DFT results

At the r²SCAN level, CaHgFeF6 (space group No. 163) shows a magnetization M of 0.06 μB per atom.
At the GGA-PBE level, Mn4Co8AlSi3 (space group No. 166) shows a magnetization M of 1.19 μB per atom.
According to RPBE, ordered W0.5Mo0.5Co3 (space group No. 187) ((0001) plane strained biaxially by -0.5%) has a magnetization M of 0.19 μB per atom.
According to GGA-PBE, MnCuP (space group P-62m) has a magnetization M of 0.88 μB per atom.
In the lab, GdMn6Sn6 (P6/mmm) shows a saturation moment per atom of 0.4385 μB (2 K, saturation magnetization). At the PBE+U level, GdMn6Sn6 (space group P6/mmm) shows a magnetization M of 0.45 μB per atom.
According to PBE+U, CsGdHgSe3 (space group No. 63) has a magnetization M of 1.17 μB per atom.
According to LDA, HfNb2TiO8 (space group Cmm2) (+3% biaxial strain in the (010) plane) has a magnetization M of 0.07 μB per atom.
At the optB88-vdW level, MnFe2Pd3Ni6 (space group No. 25) ((001) plane strained biaxially by +2.4%) shows a magnetization M of 1.19 μB per atom.
At the GGA-PBEsol level, GdPd (space group Cmcm) shows a magnetization M of 3.59 μB per atom.
According to LDA, Ni3Au4 (space group No. 8) (AFM, alternating (010) planes) has a magnetization M of 0.00 μB per atom.
According to GGA-PBEsol, HfWTi2O8 (space group Pmmm) (+2.4% biaxial strain in the (001) plane, other dimensions held) (remark: doubtful) has a magnetization M of 0.08 μB per atom.
At the PBE+U level, SnNiBO4 (space group Cmce) shows a magnetization M of 0.00 μB per atom.
At the GGA-PBEsol level, TiNbO4 (space group I-4m2) shows a magnetization M of 0.09 μB per atom.
At the GGA-PBE level, Mn2AgZn (space group No. 123) (remark: not the ground state) shows a magnetization M of 1.75 μB per atom.
At the GGA-PBEsol level, CoNiCu (space group No. 107) (+1% [110] uniaxial strain) shows a magnetization M of 0.74 μB per atom.
According to GGA-PBE, Mn3Ni3SbP2 (space group No. 174) ((0001) plane strained biaxially by -1.2%) has a magnetization M of 0.81 μB per atom.
According to r2SCAN+rVV10, CdMnS2 (space group No. 156) (with the lattice vectors of CdMnSe2) has a magnetization M of 1.25 μB per atom.
According to r²SCAN, Ba7FePt2O12 (space group R32) has a magnetization M of 0.18 μB per atom.
At the LDA level, VW3S7Se (space group No. 156) (with the lattice vectors of NbW3S7Se) (remark: doubtful: the smearing may have much effect on the result) shows a magnetization M of 0.02 μB per atom.
At the GGA-PBE level, CsCrCl3 (space group No. 12) (remark: not the ground state) shows a magnetization M of 0.80 μB per atom.
According to LDA, VMn3O8 (space group R-3m) (+1.5% uniaxial strain along [11-20]) has a magnetization M of 0.80 μB per atom.
According to GGA-PBE, Ta2CrC3 (space group Immm) has a magnetization M of 0.37 μB per atom.
At the r²SCAN level, FeGeO3 (space group No. 15) ((001) plane strained biaxially by +3%) shows a magnetization M of 0.80 μB per atom.
According to GGA-PBE, Fe8Co7Ni (space group No. 123) (-3% biaxial (001) strain at constant perpendicular cell length) has a magnetization M of 2.18 μB per atom.
At the GGA-PBE level, KPrH2 (space group P-3m1) shows a magnetization M of 0.66 μB per atom.
At the PBE+U level, BiNiO2F2 (space group C2/c) shows a magnetization M of 0.50 μB per atom.
At the LDA level, FePt2Ni5 (space group No. 123) ((001) plane strained biaxially by -0.75%) shows a magnetization M of 0.78 μB per atom.
At the LDA (VWN) level, Mn3Cu3Sn2 (space group No. 99) shows a magnetization M of 0.90 μB per atom.
As measured, FePt3 (disordered fcc, Fm-3m) has a saturation moment per atom of 1 μB (disordered by cold working, low temperature). At the r²SCAN level, FePt3 (space group P4/mmm) shows a magnetization M of 0.00 μB per atom.
According to GGA-PBE, MnFe7B4 (space group Amm2) (at 2.5 GPa) has a magnetization M of 1.09 μB per atom.
Experiment gives unstrained Fe0.5Ni0.5 (alloy, Fm-3m) a saturation moment per atom of 1.56 μB (single crystal, 300 K, disordered, volume magnetization). At the GGA-PBE level, L10 NiFe (space group No. 123) ((001) plane strained biaxially by +1%) shows a magnetization M of 1.65 μB per atom.
According to optB88-vdW, Ta2VRu3Si3 (space group No. 38) (with the lattice vectors of Zr2VRu3Si3) has a magnetization M of 0.14 μB per atom.